Calculated properties

Formula  Symmetry  Case  Method  Remark  Result  measured
silver molybdenum tungsten oxide (Ag4MoWO8)  F-43m  -  DFT (PBEsol)  -  effective mass of electrons 0.65 mₑ  -
ScZnIn2 intermetallic  Cmcm  -  DFT (PBEsol)  -  softest optical mode frequency at q = 0 (negative if unstable) 58.63 cm^-1  -
barium titanium selenide (Ba2Ti3Se8)  C2/m  -  DFT (PBEsol)  -  Debye temperature from elastic constants 158.1 K  -
Zr2TiSe3Te3  Cm  Bi_Se (next to 3 Zr), 1 in 9  DFT (r2SCAN)  doubtful: it includes the strain energy of another functional's geometry  ΔE_sub 2.65 eV  -
Cs3Y3Zn3BiSe8  Cmcm  far pair  DFT-LDA  doubtful: it includes the strain energy of another functional's geometry  binding energy E_b of the defect pair (negative for attraction) -0.386 eV  -
Cu2Sb2S5  -  Sn substituting for Sb in a sheet, 1 in 8  N12  -  work function 5.80 eV  -
NbCrN  P4/nmm  Al substituting for Cr, 1 in 8  r2SCAN+rVV10  -  ΔE_sub 0.17 eV  -
CaIrInGa2Al  Pmma  (001) slab, 21.3 Å film  DFT (PBEsol)  -  average DOS within approximately ±0.2 eV of the Fermi level 0.388 states/eV per atom  -
tetragonal Heusler FeRh2Sn  -  -  DFT (r2SCAN)  -  net spin moment 1.04 μB/atom  saturation moment per atom = 0.925 μB
potassium lithium cadmium oxide (KLiCdO2)  C2/m  -  DFT (r2SCAN)  -  arithmetic mean of the Voigt and Reuss shear moduli 19.67 GPa; E_VRH 52.76 GPa; ν_H 0.341; polycrystalline longitudinal elastic wave velocity v_l 4.438 km s⁻¹; speed of sound (shear waves, polycrystal) 2.178 km s⁻¹; Debye temperature from elastic constants 293.6 K  -
strontium ruthenium lead oxide (SrRuPb2O6)  P21/c  (001) slab, 4.1 Å film  vdW-DF-cx  -  net spin moment 0.00 μB/atom  -
Ga5PAs3Sb  Cm  (010) slab, 6.0 Å film  hybrid DFT (HSE06)  -  theoretical energy band gap 0.78 eV  -
CaYSn2 intermetallic  P4/mmm  La_Y, 10% La  PBEsol+D3(BJ)  -  average DOS within approximately ±0.4 eV of the Fermi level 0.580 states/eV per atom  -
Pd2Au2Cu intermetallic  C2/m  (110) slab, 7.1 Å film  EAM (force field)  -  surface energy σ 1.53 J/m²  -
NaCaClBr2  Cmcm  -  PET-OMat-S (machine-learned potential)  -  average volume per atom 28.9 Å^3/atom  -
Pt3CuAl6 intermetallic  P3m1  (11-20) slab, 8.4 Å film  HSE03  -  theoretical energy band gap 0.00 eV  -